Calculated properties

Lu4SnC2Sb in P-6m2
functional: HSE12s
calculated band gap: 0.00 eV

barium lanthanum ruthenium oxide Ba2LaRuO6 in R-3, (0001) plane strained biaxially by +1.5%
functional: LDA (VWN)
remark: not the ground state
largest single-site spin moment (m_max): 1.672 Bohr magnetons
expt.: unstrained Ba2LaRuO6 (P-1): ordered moment 1.96 μB (powder, for Ru, neutron diffraction)

Ru-Co-Cu compound Ru2CoCu in R-3m
functional: hybrid DFT (HSE06)
remark: doubtful
net spin moment: 1.12 μ_B/atom

magnesium lead iodide MgPb2I6 in C2/m, ε_[010] = +1.5%, uniaxial
functional: rVV10
strain energy: 0.632 meV per atom
stress along the uniaxial loading direction (positive for tension): 0.337 GPa

ScPtAs in F-43m
functional: PET-OMAD-S (machine-learned potential)
polycrystalline shear modulus in the Voigt-Reuss-Hill approximation: 45.57 GPa
VRH Young's modulus: 121.5 GPa
stiffness matrix element C11: 160.4 GPa
stiffness matrix element C12: 101.2 GPa
stiffness matrix element C44: 60.90 GPa
VRH Poisson's ratio: 0.333

silver indium fluoride Ag5InF8 in I-4
functional: hybrid DFT (HSE06)
formation enthalpy: -1.50 eV per atom

V4SnC2Se in P-6m2
functional: LDA+U
cell volume per atom: 12.5 Å^3/atom

barium calcium bromide BaCa2Br6 in P-31m, ε_[0001] = +2.4%, uniaxial
functional: PET-OMat-S (machine-learned potential)
strain energy: 0.816 meV per atom
stress along the uniaxial loading direction (positive for tension): 0.292 GPa

barium scandium silver oxide Ba2ScAgO4 in P4/mmm
functional: DFT (PBEsol)
remark: without LO-TO splitting
highest-frequency Γ mode without LO–TO splitting: 620 cm⁻¹

titanium tantalum tungsten nitride TiTa2W3N6 in P3m1
functional: DFT (PBEsol)
formation enthalpy: -0.90 eV per atom

silver copper aluminum selenide AgCuAl2Se4 in I-4
functional: hybrid DFT (HSE06)
cell volume per atom: 23.3 Å^3/atom

potassium sodium mercury arsenide K2Na2HgAs2 in R-3m
functional: PBEsol+SOC
Debye temperature from elastic wave velocities: 133.5 K

sodium bismuth hafnium oxide NaBiHf2O6 in Imm2, ε_[001] = -1%, uniaxial
functional: vdW-DF3-opt1
strain energy: 0.826 meV per atom
stress along the uniaxial loading direction (positive for tension): -1.893 GPa

Li2Be2PAs in P4mm
functional: rSCAN
calculated smallest direct gap: 1.830 eV

Pb2SSe in I-42d
functional: r2SCAN+rVV10
cell volume per atom: 37.3 Å^3/atom

potassium sodium silver selenide KNaAg2Se2 in P-3m1
functional: DFT (r2SCAN)
cell volume per atom: 24.5 Å^3/atom

Ru-Pt-Al compound RuPt2Al4 in R-3m, uniaxial strain ∥ [0001]: +2%, transverse dimensions constant
functional: HSE12s+SOC
D(E) averaged from about 0.2 eV below to about 0.2 eV above EF: 0.214 states/eV per atom
strain energy: 5.565 meV per atom
stress along the uniaxial loading direction (positive for tension): 5.890 GPa

Mn-Co-Pt compound MnCo2Pt in P4/mmm
functional: r2SCAN+SOC
net spin moment: 2.01 μ_B/atom

Sn4SSe2Te in C2/m
functional: optB88-vdW
formation enthalpy: -0.44 eV per atom

zinc-blende CdSe in F-43m, (111)-plane biaxial strain: +3%, cell clamped out of plane
functional: MS2
calculated smallest direct gap: 0.715 eV
expt.: unstrained CdSe (zincblende, F-43m): band gap 1.7 eV (300 K)

Nb-Ti-Mo compound Nb3Ti2Mo in Amm2
functional: DFT (r2SCAN)
mass density: 7.567 g/cc
mean nearest-neighbour distance: 2.741 Å
a: 4.656 Å
lattice constant b: 4.561 Å
unit-cell edge length c: 9.723 Å
⟨d⟩ from the Ti site to its 8 NNs: 2.838 Å

SnMo2S5Se in Cm, (001) plane strained biaxially by -2%
functional: rVV10
lowest zone-center optical phonon frequency (negative if imaginary): 73.85 cm⁻¹

potassium thorium gold telluride K2ThAu2Te4 in C2/m
functional: PET-MAD-S 1.6 (machine-learned potential)
lowest zone-center optical phonon frequency (negative if imaginary): 21.63 cm⁻¹

CaBiS2Br in C2/m
functional: PET-MAD-S 1.6+D3(BJ) (machine-learned potential)
cell volume per atom: 26.9 Å^3/atom

barium calcium bismuth hydride BaCaBiH in P-6m2
functional: hybrid DFT (HSE06)
mass density: 5.443 g/cc
mean nearest-neighbour distance: 2.751 Å
a: 5.262 Å
unit-cell edge length c: 4.928 Å
average Ca-site bond length (first coordination sphere): 2.464 Å

Mn6InGaC2 in Fm-3m, -2% uniaxial strain along [001]
functional: DFT (PBEsol)
lowest zone-center optical phonon frequency (negative if imaginary): 105.5 cm⁻¹

MnAl2Pd9 in P-3m1
functional: BEEF-vdW
net spin moment: 0.37 μ_B/atom

magnesium oxide MgO in R3m
functional: hybrid DFT (HSE06)
calculated band gap: 5.23 eV
expt.: MgO (phase not stated): band gap 7.8 eV (bulk value, approximate)

La2Zn2PSbO2 in P4mm, ε_[100] = +1.5%, uniaxial
functional: DFT (PBEsol)
strain energy: 1.663 meV per atom
stress along the uniaxial loading direction (positive for tension): 1.894 GPa

Hf4AgSnN2 in P-6m2
functional: OFR2
formation enthalpy: -1.09 eV per atom

BiSbS2Te in P2/m
functional: r2SCAN+D3(BJ)
bulk modulus B: 34 GPa

Sc-Ag-Zn-Al compound ScAgZnAl in F-43m
functional: DFT (PBEsol)
intrinsic resistivity at 300 K: 12.5 μΩ·cm